Within DD-r²SCANH, the scandium sodium telluride ScNaTe<sub>2</sub> (P-42<sub>1</sub>m) (with the lattice vectors of ScAgTe<sub>2</sub>) is found to have a calculated VBM–CBM gap of 1.34 eV. When unstrained ScNaTe2 (R-3m) is measured, the band gap is 1.2 eV (powder, optical absorption). the lanthanum rhodium germanide LaRhGe (P-6m2) (with the lattice vectors of LaNiGe) was studied in LDA, where its calculated VBM–CBM gap equals 0.00 eV. Within HSE, the Ba-Au compound Ba<sub>2</sub>Au (Fm-3m) is found to have a calculated VBM–CBM gap of 0.00 eV. GeF<sub>4</sub> (tetrafluorogermane) (I-43m) was studied in HSE06+D3, where its calculated VBM–CBM gap equals 8.16 eV. Within HISS, ZnSiN<sub>2</sub> (zinc silicon nitride) (I-42d) is found to have a calculated VBM–CBM gap of 5.29 eV. Within HSE, the Y-Co-Al compound YCoAl<sub>5</sub> (P4/mmm) (with the lattice vectors of ScCoAl<sub>5</sub>) is found to have a calculated VBM–CBM gap of 0.00 eV. YScIn2N4 (P4mm) (-3% uniaxial strain along [001]) was studied in HSE, where its calculated VBM–CBM gap equals 1.47 eV. Within HSE, the Mn-Fe-Al compound MnFe<sub>2</sub>Al<sub>3</sub> (P4/mmm) (P = 4 GPa) is found to have a calculated VBM–CBM gap of 0.00 eV. Within GGA-PBEsol, CsLaTe2 (R3m) is found to have a calculated VBM–CBM gap of 1.62 eV. Within r²SCAN+SOC, the scandium aluminum germanide Sc<sub>2</sub>Al<sub>3</sub>Ge (R-3m) is found to have a calculated VBM–CBM gap of 0.00 eV. the hafnium titanium carbide HfTiC (Fmmm) (with the lattice vectors of HfMoC) was studied in HSE, where its calculated VBM–CBM gap equals 0.00 eV. Within rVV10, VTaCSe<sub>2</sub> (P3m1) (+1.5% (11-20) biaxial strain) is found to have a calculated VBM–CBM gap of 0.00 eV. Within r²SCAN, the tungsten niobium aluminum carbide WNb<sub>2</sub>AlC<sub>2</sub> (P3m1) is found to have a calculated VBM–CBM gap of 0.00 eV. BaAgSi<sub>2</sub>P<sub>3</sub> (P2<sub>1</sub>/m) was studied in HSE, where its calculated VBM–CBM gap equals 1.54 eV. MgCu<sub>2</sub>GeSe<sub>4</sub> (I-42m) was studied in HSE, where its calculated VBM–CBM gap equals 1.31 eV. the potassium tin hafnium selenide K<sub>2</sub>SnHfSe<sub>4</sub> (P2/m) (shear strain of +2.25% between the [100] and [010] directions) was studied in HISS+SOC, where its calculated VBM–CBM gap equals 0.73 eV. quartz (silicon(IV) oxide) (P3<sub>2</sub>21) (P = 12 GPa) was studied in HSE, where its calculated VBM–CBM gap equals 8.53 eV. Measurements on SiO2 (quartz, P3121) at ambient pressure find a band gap of 9.0 eV (approximate). rock-salt baria was studied in evGW0@PBEsol, where its calculated VBM–CBM gap equals 3.54 eV. In experiments on it, the band gap is 4.0 eV (rocksalt). IrRuCuAl (F-43m) was studied in HSE, where its calculated VBM–CBM gap equals 0.00 eV. Mn<sub>2</sub>OSe (P3m1) (P = 1 GPa) was studied in HSE, where its calculated VBM–CBM gap equals 0.00 eV. Within HSE, the Zr-Pt-Cu compound ZrPt<sub>2</sub>Cu (I4/mmm) is found to have a calculated VBM–CBM gap of 0.00 eV. NdRuAsO (P4/nmm) was studied in HSE, where its calculated VBM–CBM gap equals 0.00 eV. Within GGA-PBEsol, the calcium molybdenum oxide CaMo<sub>2</sub>O<sub>5</sub> (P2<sub>1</sub>/m) (+3% biaxial strain parallel to (100), zero out-of-plane strain) (remark: doubtful: it relaxed to a cell whose proportions differ from the given one's by over 8%) is found to have a calculated VBM–CBM gap of 0.00 eV. Within HSE, the Ta-Ir compound TaIr<sub>5</sub> (Cmmm) (-0.75% (001) biaxial strain) is found to have a calculated VBM–CBM gap of 0.00 eV. K<sub>2</sub>SnBrI<sub>3</sub> (Immm) was studied in HLE16, where its calculated VBM–CBM gap equals 1.54 eV. Within r²SCANh, the scandium bismuth sulfide ScBiS<sub>3</sub> (R3c) (-0.8% uniaxial deformation along [1-100]) is found to have a calculated VBM–CBM gap of 2.44 eV. Within HSE, CdBi<sub>4</sub>Sb<sub>4</sub>Se (R3m) (remark: doubtful) is found to have a calculated VBM–CBM gap of 0.34 eV. Within HSE, the indium gallium aluminum antimonide In<sub>3</sub>Ga<sub>2</sub>AlSb<sub>6</sub> (C222) is found to have a calculated VBM–CBM gap of 0.56 eV. ordered Cs<sub>1.25</sub>K<sub>0.75</sub>S<sub>0.5</sub>Se<sub>0.5</sub> (Cm) was studied in HSE, where its calculated VBM–CBM gap equals 2.78 eV. the Nb-Pt compound NbPt<sub>3</sub> (Pm-3m) was studied in HISS, where its calculated VBM–CBM gap equals 0.00 eV. SrGeTa2O8 (C2/m) (on the lattice of SrGeV2O8) was studied in PBEsol+U, where its calculated VBM–CBM gap equals 4.17 eV. Within r²SCAN+rVV10, the lead cadmium telluride PbCd<sub>3</sub>Te<sub>4</sub> (Cm) is found to have a calculated VBM–CBM gap of 1.22 eV.